PBE run on antiperovskite Mn4N (Pm-3m) (remark: doubtful) finished: average volume per atom = 10 A^3/atom; vs expt.: volume = 11.57 Å³/atom (diffraction)
PBEsol run on barium zirconium titanium oxide (Ba₂ZrTiO₆) (#25), Pm before optimization finished: average volume per atom = 14 A^3/atom